When RuS2 (Pa-3) is measured, the volume is 14.72 Å³/atom (diffraction). We ran r2SCAN+D3 on pyrite-type RuS2 and found that its cell volume per atom is 14.7 Å^3/atom.
Experiment gives YPd3 (Pm-3m) a = 4.074 Å (AuCu3 I type (L1_2)). When AuCu3-type YPd3 is calculated with revTPSS, the lattice parameter a is 4.065 Å.
In the lab, Er2S3 (P21/m) shows a volume of 22.95 Å³/atom (diffraction). We ran revTPSS on delta-Er2S3 and found that its cell volume per atom is 23.0 Å^3/atom.
Experimentally, RbF (Fm-3m) has a highest zone-centre phonon of 156 cm⁻¹ (far-infrared reflection). When rock-salt RbF is calculated with BLYP (remark: without LO-TO splitting), the highest-frequency Γ mode without LO–TO splitting is 128 cm^-1.